{"formula": "C14 ZrOs2", "case": "+2.4% biaxial (0001) strain at constant perpendicular cell length", "xc": "r2SCAN", "density of states within about 0.4 eV of the Fermi energy [states/eV per atom]": 0.923, "E_strained − E_unstrained [meV atom⁻¹]": 37.04, "mean in-plane stress (negative in compression) [GPa]": 13.77}
{"formula": "W3HfS8", "sg": "P-6m2", "xc": "PBE+D3(BJ)", "density of states within about 0.4 eV of the Fermi energy [states/eV per atom]": 0.106}
{"formula": "SrLa2Cu2O6", "sg": "I4/mmm, #139", "xc": "PBE+D3", "density of states within about 0.4 eV of the Fermi energy [states/eV per atom]": 0.173}
{"formula": "beta-Co", "case": "ferromagnetic order", "xc": "PBE", "density of states within about 0.4 eV of the Fermi energy [states/eV per atom]": 1.119, "spin polarization P close to the Fermi level [%]": -62.09, "maximum atom-resolved spin moment [μ_B]": 1.680, "experiment": "Co (cubic close-packed (fcc), nanocrystalline, Fm-3m): ordered moment 1.8 μB (film, 21.6 nm, for Co, 300 K, SQUID magnetometry)"}
{"formula": "WTiS3Se", "sg": "P3m1, #156", "xc": "PBE+D3(BJ)", "density of states within about 0.4 eV of the Fermi energy [states/eV per atom]": 0.271}
{"formula": "PtNi4", "sg": "C2/m, #12", "case": "↑↓↑↓ spin stacking of (010) planes", "xc": "PBE", "remark": "doubtful", "density of states within about 0.4 eV of the Fermi energy [states/eV per atom]": 1.976}
{"formula": "Al5BN3P3", "sg": "Cm, #8", "case": "at p = 12 GPa", "xc": "PBE", "density of states within about 0.4 eV of the Fermi energy [states/eV per atom]": 0.146}
{"formula": "SnCSi2Se8", "sg": "P3m1, #156", "xc": "PBEsol", "remark": "doubtful", "density of states within about 0.4 eV of the Fermi energy [states/eV per atom]": 0.589}
{"formula": "Nb6AsP5", "sg": "Imm2", "case": "+2.4% uniaxial strain along [010]", "xc": "PBEsol", "density of states within about 0.4 eV of the Fermi energy [states/eV per atom]": 0.263, "E_strained − E_unstrained [meV atom⁻¹]": 6.571, "σ (uniaxial, tension positive) [GPa]": 5.678}
{"formula": "Hf2ZrCN2", "sg": "C2, #5", "case": "chemically ordered, Imm2", "xc": "RPBE", "density of states within about 0.4 eV of the Fermi energy [states/eV per atom]": 0.248}
{"formula": "Mn2PCl", "sg": "Cm, #8", "case": "+1.2% equibiaxial strain in (001)", "xc": "r2SCAN", "density of states within about 0.4 eV of the Fermi energy [states/eV per atom]": 0.403, "maximum atom-resolved spin moment [μ_B]": 3.619}
{"formula": "Co2Al5", "sg": "P63/mmc, #194", "case": "+3% equibiaxial strain in (0001)", "xc": "AM05", "density of states within about 0.4 eV of the Fermi energy [states/eV per atom]": 0.331}